Compound; Space group; Case; Method; Volume [Å³/atom]; experiment
V2SbS; R3m; -; HSE06; 16; -
Zr3TaN4; Pmm2; -; vdW-DF-C09; 12; -
Al2 Ca1 O4; P2_1/m; under uniaxial strain of -1.2% in the [100] direction; PET-OMat-S (machine-learned potential); 11; unstrained Al2 Ca1 O4 (P21/c): volume = 12.73 Å³/atom (diffraction)
Li1 S2 Tl1; P-4m2; -; r2SCAN; 24; -